Calculated properties

NiLa2Sb (Pnma) | r2SCAN meta-GGA | lattice constant a 8.273 Å | lattice constant b 4.591 Å | lattice constant c 11.74 Å | density 6.825 g/cm³ | mean distance to the nearest neighbour 2.722 Å | shortest distance from La to its first shell of neighbours 2.690 Å; vs lab value: a = 8.256, b = 4.522, c = 11.955 Å (powder and single-crystal X-ray diffraction, on the paper's own axes)
Cu4BeS5 (R3m) | r2SCAN meta-GGA | lattice constant a 3.576 Å | lattice constant c 45.14 Å | density 4.220 g/cm³ | mean distance to the nearest neighbour 2.196 Å | shortest distance from S to its first shell of neighbours 2.118 Å | longest distance from S to its first shell of neighbours 2.288 Å
KPH (P1), +1.5% uniaxial strain along [100] | GGA-PBEsol | lattice constant a 4.959 Å | lattice constant b 5.793 Å | lattice constant c 5.945 Å | density 1.621 g/cm³ | mean distance to the nearest neighbour 1.857 Å | shortest distance from K to its first shell of neighbours 2.622 Å
ZnAu6Ti (P4/mmm) | GGA-PBEsol | lattice constant a 5.899 Å | lattice constant c 3.811 Å | density 16.21 g/cm³ | mean distance to the nearest neighbour 2.818 Å